When Ba2NF [R-3m] is calculated with PBEsol, the E_f is -1.81 eV/atom.

We ran LDA+SOC on MoSi2-type ZnTi2 [I4/mmm] and found that its atomic volume is 15.1 Å³/atom.

We ran OFR2 on Mg3Au2In [P4/mmm] and found that its mean density of states in a window of roughly ±0.2 eV centred on EF is 0.313 states/eV per atom.

We ran PBEsol on SnIn2SrO6 [R3] (on the lattice of CaIn2SnO6) (remark: without LO-TO splitting) and found that its highest-frequency Γ mode without LO–TO splitting is 655 cm-1.

We ran r²SCAN on W2GaSi3 [P4mm] and found that its E_f is -0.19 eV/atom.

When ScInLi2Se3S [P1] is calculated with r²SCAN, the E_f is -1.38 eV/atom.

We ran r²SCAN on Mg3O2Se [Immm] (remark: doubtful) and found that its harmonic average of the effective mass of holes over crystal directions is 0.459 m_0.

We ran r²SCAN on SnMgP2 [I-42d] (+1.2% uniaxial strain along [110]) (remark: without LO-TO splitting) and found that its highest-frequency Γ mode without LO–TO splitting is 361 cm-1.

We ran GFN1-xTB (tight binding) on ordered Ge0.25Si0.75 [Pmmn] (+1.5% biaxial strain in the (001) plane) and found that its atomic volume is 22.9 Å³/atom.

We ran mTASK on ScK3Cl6 [R-3] (+0.8% uniaxial strain along [0001]) and found that its calculated energy band gap is 5.89 eV.

We ran HSE06 on LiO [P-6m2] (+4.5% shear strain between [0001] and [11-20]) and found that its calculated energy band gap is 4.12 eV. Measurements on unstrained LiO (P63/mmc) find an optical gap of 3.0 eV (powder, 295 K, UV/Vis diffuse reflectance).

When V3S2 [I4/mmm] is calculated with HSE06+D3(BJ), the mean density of states in a window of roughly ±0.2 eV centred on EF is 0.367 states/eV per atom.